| crystal | symmetry | system | method | volume [Å^3/atom] | lab value |
|---|---|---|---|---|---|
| SiO2 | P6222 | +0.8% biaxial strain in the (11-20) plane | non-SCC DFTB (tight binding) | 13 | unstrained SiO2 (P6222): volume 13.23 Å³/atom (diffraction) |
| TiSr2N2Br2 | #139 | -1.6% strain applied along the [001] axis | PET-OMAD-S (machine-learned potential) | 19 | - |
| tetragonal PbTiO3 | P4mm | - | SCAN | 13 | volume 12.62 Å³/atom (298 K, diffraction) |
| Al2LuScO6 | #51 | 2 GPa | PET-OMAD-S (machine-learned potential) | 10 | - |
| ordered AlP0.6As0.4 | #119 | - | PBEsol | 21 | - |
| AlLaLi2 | #225 | - | r2SCAN | 21 | - |
| Zn2MgO3 | #8 | biaxially strained by -1.5% in the (001) plane | PET-OMAD-S (machine-learned potential) | 12 | - |
| GeSi13 | #160 | biaxially strained by +1.2% in the (0001) plane | PBEsol | 21 | - |
| Ti3SnPb2O9 | #123 | - | PBEsol | 12 | - |
| ZnSiO3 | #160 | - | SevenNet-l3i5+D3(BJ) (machine-learned potential) | 11 | ZnSiO3 (C2/c): volume 11.05 Å³/atom (diffraction) |
| ordered Ge0.25Si0.75O2 | #5 | biaxially strained by -2% in the (001) plane | rigid-ion Morse (force field) | 14 | - |
| ordered Rb0.5Li0.5CuBr3 | #119 | 1.5 GPa | PBEsol | 25 | - |
| ordered InP0.375As0.625 | #6 | - | GFN1-xTB (tight binding) | 27 | - |
| ordered In0.75Al0.25N | #6 | biaxially strained by +0.75% in the (100) plane | r2SCAN | 14 | - |
| Rh3YC | #221 | +3% strain applied along the [111] axis | PBE | 15 | - |
| Ga2InScO6 | #156 | biaxially strained by -0.5% in the (0001) plane | PBEsol | 11 | - |